Calculated properties

InBSb2 (space group R3m); PBEsol; volume 26 Å^3/atom
Al3In2Sb5 (space group R3m); r2SCAN+D3(BJ); volume 31 Å^3/atom
Al3GaN4 (space group Pm); PET-MAD-S 1.6 (machine-learned potential); volume 11 Å^3/atom
Ga6N5P (space group Cm), +3% uniaxial strain along [010]; GFN1-xTB (tight binding); volume 15 Å^3/atom
K2NaCl3 (space group P-3m1), -2.4% biaxial strain in the (0001) plane; PBE; volume 28 Å^3/atom
Ti3ZrSi4 (space group Pm); RPBE; volume 16 Å^3/atom
Mo2K3O7I (space group P63/mmc); PET-OMat-S (machine-learned potential); volume 21 Å^3/atom
MoWSi2C4 (space group P3m1), -0.5% biaxial strain parallel to (0001); PET-OMAD-S (machine-learned potential); volume 11 Å^3/atom
Al8Ni8Ir7Zr6 (space group Fm-3m); PBE; volume 15 Å^3/atom
AlIn2AsSb2 (space group P3m1), +3% biaxial strain parallel to (0001); r2SCAN+rVV10; volume 32 Å^3/atom
ilmenite-type silver bismuthate, uniaxially strained by +3.6% along [0001]; PET-OMat-S (machine-learned potential); volume 16 Å^3/atom [measured: unstrained AgBiO3 (R-3): volume 14.81 Å³/atom (diffraction)]
MoNbSe2S2 (space group P3m1), ordered, space group P3m1, 40% unlike pairs; GFN1-xTB (tight binding); volume 18 Å^3/atom
B2 InY (space group Pm-3m); r2SCAN (remark: doubtful); volume 26 Å^3/atom [measured: volume 27.65 Å³/atom (diffraction)]
AlGa2Sb3 (space group Imm2), at 1.5 GPa; PBE+D3(BJ); volume 28 Å^3/atom
NiAs-type aluminium arsenide (space group P63/mmc); PET-MAD-S 1.6 (machine-learned potential); volume 18 Å^3/atom [measured: AlAs (F-43m): volume 22.67 Å³/atom (diffraction)]
rutile-type zirconium(IV) oxide, +2.4% biaxial strain parallel to (001); PET-MAD-S 1.6 (machine-learned potential); volume 13 Å^3/atom [measured: unstrained ZrO2 (P21/c): volume 11.73 Å³/atom (298 K, diffraction)]
Pd2CsF5 (space group Imma), +2.25% biaxial strain parallel to (001); PET-MAD-S 1.6 (machine-learned potential); volume 18 Å^3/atom [measured: unstrained Pd2CsF5 (Imma): volume 17.03 Å³/atom (diffraction)]
HfSn2GeN4 (space group Cm); r2SCAN; volume 15 Å^3/atom
WLaKO4 (space group I4mm); PBE; volume 14 Å^3/atom
CsAuO (space group Cmcm); PBE; volume 33 Å^3/atom [measured: CsAuO (I4/mmm): volume 26.54 Å³/atom (diffraction)]
SnAsF (space group P3m1); PBE+D3(BJ); volume 21 Å^3/atom
InBAl2N4 (space group Pm); PET-OMat-S (machine-learned potential); volume 11 Å^3/atom
Si5Ge3 (space group P-43m), -0.75% uniaxial strain along [110]; r2SCAN; volume 21 Å^3/atom
Cu5AgCl6 (space group P3m1), uniaxially strained by +0.75% along [11-20]; LDA; volume 19 Å^3/atom